Simulation summary

| Formula | Symmetry | System | Method | Remark | Result | experiment |
|---|---|---|---|---|---|---|
| CaSbNO₂ | #46 | - | PBEsol | - | electron effective mass 0.38 m0 | - |
| Cu₂ZnGeSe₄ | #82 | - | PBEsol | - | ΔH_f -0.3 eV per atom | - |
| MgZnSi2SbP3 | P1 | - | HSE06 | - | electron effective mass 0.29 m0 | - |
| Na₂AcLuSe₄ | #10 | - | optB86b-vdW | - | calculated band gap 2.0 eV | - |
| TiZn2Al | P4/mmm | - | r2SCAN | - | electronic density of states near the Fermi level (within about 0.2 eV) 0.359 states/eV per atom; mean carrier speed at the Fermi energy 5.485 10⁵ m/s | - |
| ScNbCo4 | F-43m | - | PET-OMat-S (machine-learned potential) | - | bulk elastic modulus 166 GPa | - |
| InGa₃P₂As₂ | #160 | +1.12% shear, axes [0001] and [11̄00] | MACE-MPA-0 (machine-learned potential) | - | strain energy 0.264 meV per atom; shear stress σ_s 0.317 GPa | - |
| AgInSe2 | C2/m | - | optB88-vdW | - | electronic density of states near the Fermi level (within about 0.4 eV) 0.366 states/eV per atom | - |
| Ag₂HgGeS₄ | #121 | (001) in-plane biaxial strain of -1% | mBEEF | - | average volume per atom 23 Å³/atom | - |
| Ga4P2AsSb | I-4 | - | PBEsol | - | average volume per atom 23 Å³/atom | - |
| Co4AlIn2Ge | Pmmm | - | PBEsol | - | ΔH_f -0.1 eV per atom | - |
| LaNiO₃ | #74 | - | r2SCAN+rVV10 | - | ΔH_f -2.5 eV per atom | - |
| Rb₂MnI₄ | #139 | (001) in-plane biaxial strain of -1.5% | HSE06 | - | highest Γ-point phonon frequency of the simulation cell 158.1 cm^-1; maximum local spin moment 4.652 μB; strain energy 1.536 meV per atom; direction-averaged in-plane stress σ_ip (positive for tension) -0.383 GPa | - |
| Mo3Sn | P4/mmm | - | AM05 | - | ΔH_f 0.3 eV per atom | - |
| CaMgTl₂Br₅Cl | #1 | - | r2SCAN | - | direction-averaged optical dielectric constant 3.659; long-wavelength index of refraction (isotropic average) 1.913 | - |
| V₃Ag | #65 | - | HSE12s | doubtful: it relaxed to a cell whose proportions differ from the given one's by over 8% | bulk elastic modulus 172 GPa | - |
| Ge3Si3C2 | Pmm2 | at 1.5 GPa | PBEsol | without LO-TO splitting | highest Γ-point phonon frequency 622 cm^-1 | - |
| SrLaAgIn | #216 | - | PBEsol | - | ΔH_f -0.3 eV per atom | - |
| TaNbRu₄Pt₂ | #139 | - | HSE06 | - | calculated band gap 0.0 eV | - |
| LiSrP | #129 | - | r2SCAN | without LO-TO splitting | highest Γ-point phonon frequency 412 cm^-1 | - |
| zinc-blende HgSe | - | (110) in-plane biaxial strain of -1% | PBEsol+D3 | - | average volume per atom 28 Å³/atom | unstrained HgSe (F-43m): volume 27.98 Å³/atom (diffraction) |
| Ti2Ta2Mo | P-1 | - | LDA | - | electronic density of states near the Fermi level (within about 0.4 eV) 1.282 states/eV per atom | - |
| Hf2NiGa | P4/mmm | - | LDA | - | average volume per atom 16 Å³/atom | - |
| Sc2InAlN4 | Pm | - | PET-OMAD-S (machine-learned potential) | - | Voigt–Reuss–Hill shear modulus 51.23 GPa; Young's modulus E in the Hill approximation 137.4 GPa; Poisson's ratio from the Hill-averaged bulk and shear moduli 0.341; longitudinal sound speed in the polycrystalline material 6.898 km/s; polycrystalline transverse sound velocity 3.388 km/s; Debye temperature from elastic constants 477.1 K | - |